Calculated properties

| formula | symmetry | theory | result | experimental value |
|---|---|---|---|---|
| orthorhombic YbPtGe | Pnma, orthorhombic | r2SCAN meta-GGA | average partial charge on ytterbium by Bader partitioning 1.49 e; average partial charge on platinum by Bader partitioning -1.39 e; average partial charge on germanium by Bader partitioning -0.10 e | - |
| cubic MgPdAgGa | F-43m, cubic | r2SCAN meta-GGA | electron occupation of the 4d subshell per palladium atom 9.5; centre of gravity of the occupied Pd 4d states with respect to the Fermi energy -3.28 eV; electron occupation of the 4d subshell per silver atom 9.8; centre of gravity of the occupied Ag 4d states with respect to the Fermi energy -5.71 eV; electron occupation of the 4s subshell per gallium atom 1.4; centre of gravity of the occupied Ga 4s states with respect to the Fermi energy -6.97 eV | - |
| tetragonal ScNi2Cu | P4/mmm, tetragonal | r2SCAN meta-GGA | electron occupation of the 3d subshell per scandium atom 2.1; centre of gravity of the occupied Sc 3d states with respect to the Fermi energy -3.28 eV; electron occupation of the 3d subshell per nickel atom 8.9; centre of gravity of the occupied Ni 3d states with respect to the Fermi energy -2.43 eV; electron occupation of the 3d subshell per copper atom 9.7; centre of gravity of the occupied Cu 3d states with respect to the Fermi energy -3.94 eV | - |
| La4PN2Te2 | C2/m | r2SCAN+rVV10 | La–N nearest-neighbor distance 2.22 angstrom; La–P nearest-neighbor distance 2.96 angstrom; La–Te nearest-neighbor distance 3.46 angstrom | - |
| orthorhombic Au6ZnSn2 | Cmmm, orthorhombic | HSE06 hybrid DFT | computed band gap 0.00 eV | - |
| tetragonal YNb2Ru2 | I4/mmm, tetragonal | r2SCAN meta-GGA | formation energy from the elements -0.27 eV per atom | - |
| monoclinic LaCeRu2Sn2 | Cm, monoclinic | r2SCAN meta-GGA | bare Drude plasma energy 2.22 eV; smallest principal value of unscreened ħω_p 1.39 eV; lowest bulk plasmon energy 13.48 eV; percentage of solar radiation absorbed by an opaque slab 49 %; visible transmittance T_vis at a film thickness of 10 nm 25 %; width of the hyperbolic region 0.00 eV | - |
| Pr5Co19B6 | P6/mmm | r2SCAN meta-GGA | average volume per atom 12.6 Å³/atom | volume 12.56 Å³/atom (diffraction) |
| rhombohedral Na2LaAtO6 | R-3, rhombohedral | r2SCAN shifted to the HSE06 gap | zero-frequency electronic refractive index 1.95; electronic contribution to the dielectric constant 3.78; optical constant n at 589 nm 2.02; optical anisotropy Δn in the long-wavelength limit 0.003; optical birefringence at 589 nm 0.002; Abbe's number 13 | - |
| orthorhombic Ba2Au5Bi3 | Ibam, orthorhombic | r2SCAN+rVV10 | (ρλ)_max (worst transport axis) 76.0 ×10⁻¹⁶ Ω m² | - |
| BaCd(CO3)2 | R-3 | r2SCAN meta-GGA | energy above the convex hull 31 meV atom⁻¹; energy of cohesion 5.49 eV per atom; density ρ 4.42 g cm⁻³ | - |
| tetragonal Cr2MnFeN | P4/mmm, tetragonal | r2SCAN meta-GGA | formation energy from the elements -0.18 eV per atom | - |